Simulation summary

| Crystal | Space group | Functional | Result | observed |
|---|---|---|---|---|
| tetragonal BaC2N4Sr | P4/nbm | an estimate of Ce³⁺'s light (r2SCAN+U ΔSCF and a learned potential's force constants, scaled to measurement) | estimated E_em (Ce³⁺, 5d→4f) 2.24 eV | - |
| wolframite-type magnesium molybdate | - | r2SCAN+U | volume 11 Å3/atom | MgMoO4 (C2/m): volume = 13.23 Å³/atom (293 K, diffraction) |